Calculated properties

Task: estimate the r2SCAN+rVV10 result for C26H40FeN2O2 (P-1).
Answer: formation energy -0.16 eV atom⁻¹

As measured, Ti3Sr4O10 (I4/mmm) has a band gap of 3.39 eV (film, 49.3 nm, in the basal plane, ellipsometry and reflectivity).
Q: What does GW (G0W0 from r2SCAN) give for Ruddlesden–Popper Ti3Sr4O10?
A: The calculated minimum direct band gap is 4.10 eV, the quasiparticle weight at the valence band maximum is 0.74, the quasiparticle weight at the conduction band minimum is 0.75, the calculated electronic band gap Eg with SOC included is 3.67 eV and the calculated spin-orbit-corrected direct band-gap energy is 4.08 eV.